First-principles data

Task: estimate the r²SCAN+U result for Li2Cu3O4 (C2/m, #12).
Answer: V/N 9.5 Å³/atom

Q: What does r²SCAN+rVV10 give for AgZn3ScSe5 (Pmn21, #31)?
A: The V/N is 22.3 Å³/atom.

Task: estimate the HSEsol result for ThCr2Si2-type BaZn2P2.
Answer: V/N 20.7 Å³/atom
Measurements on it find a volume of 21.37 Å³/atom (diffraction).

Task: estimate the r2SCAN meta-GGA result for Co2Rh3 (P-3m1, #164).
Answer: V/N 12.9 Å³/atom

Q: What does r2SCAN meta-GGA give for Sc4CoRu7Sb4 (P-43m, #215)?
A: The V/N is 15.9 Å³/atom.

Task: estimate the r2SCAN meta-GGA result for Sr2AlSbO5 (P21).
Answer: V/N 15.2 Å³/atom

Task: estimate the r²SCAN+rVV10 result for V2MoSe6 (P63/mmc, #194).
Answer: V/N 20.6 Å³/atom

Task: estimate the HSE06 hybrid DFT result for BaAcTiS4 (P4/nmm, #129).
Answer: V/N 26.7 Å³/atom

Q: What does r²SCAN+rVV10 give for IrP2O5 (P1, #1)?
A: The V/N is 12.7 Å³/atom.

Q: What does r2SCAN meta-GGA give for SnSi5 (Imm2, #44)?
A: The V/N is 22.2 Å³/atom.

Q: What does r²SCAN+U+rVV10 give for MnSnVO6 (P21/c, #14)?
A: The V/N is 10.6 Å³/atom.

Task: estimate the HSE06+D3 result for Mg3SbP (P63cm, #185).
Answer: V/N 24.1 Å³/atom

Q: What does r2SCAN meta-GGA give for CoPd5Pb4Se2S2 (P-1)?
A: The V/N is 21.0 Å³/atom.

Task: estimate the r2SCAN meta-GGA result for Cu2RhTiO6 (Pnnm, #58).
Answer: V/N 10.5 Å³/atom

Task: estimate the r²SCAN+rVV10 result for InSbO3 (P21/c, #14).
Answer: V/N 14.1 Å³/atom

Task: estimate the r²SCAN+rVV10 result for NiSe4 (R-3, #148).
Answer: V/N 20.8 Å³/atom